compound	symmetry	system	method	remark	result	measured
phase III KNO₃	-	under biaxial strain of -0.5% in the (101̄0) plane	CHGNet 0.3.0 (machine-learned potential)	-	average volume per atom 16.5 Å³/atom	unstrained KNO3 (R3m): volume 15.04 Å³/atom (123 K, diffraction)
tetragonal CaIrGa₃	I4mm, no. 107	constrained to the CaIrSn₃ lattice	HSE06	-	theoretical bandgap energy 0.00 eV	-
Pt8Ni2ZnHg	I4/mmm	-	optB88-vdW	-	magnetization M 0.24 μB per atom	-
beta-As₂Te₃	-	uniaxially strained by -4.5% along [0001], zero transverse strain	LDA	without LO-TO splitting	highest optical phonon frequency at Γ 196 cm⁻¹	unstrained As2Te3 (R-3m): highest zone-centre phonon 198.3 cm⁻¹ (powder, 295 K, Raman scattering)
tetragonal Cs₂SrMgI₂Br₄	I4/mmm, no. 139	-	PBEsol	-	hole conductivity effective mass (directional harmonic mean) 1.096 m0	-
cubic Ca₃GaO	Pm3̄m, no. 221	+1.6% biaxial (001) strain at constant perpendicular cell length	HSE06	without LO-TO splitting	highest optical phonon frequency at Γ 291 cm⁻¹	-
monoclinic Ca₂P₂O₇	C2/m, no. 12	-	HISS	-	theoretical lowest direct band-gap energy E_dir 8.482 eV	-
rhombohedral Ti₃In₂	R3̄m, no. 166	-	SCAN+rVV10	doubtful	formation energy per atom -0.26 eV per atom	-
VPt	Pm-3m	on the lattice of VRu	BLYP	-	maximum atom-resolved spin moment 1.465 μB	-
NbWRu6Si4	I4/mmm	at 6 GPa	PBEsol	-	minimum optical phonon frequency ω_min at the Γ point (imaginary modes negative) 77.54 cm⁻¹	-
trigonal TaTi₂W₃C₃	P3m1, no. 156	-	PBEsol	-	electron-phonon resistivity at 300 K 34.2 uOhm cm	-
tetragonal Si₂CGe	P4̄m2, no. 115	-1.5% [100] uniaxial strain	optB88-vdW	-	theoretical bandgap energy 0.00 eV	-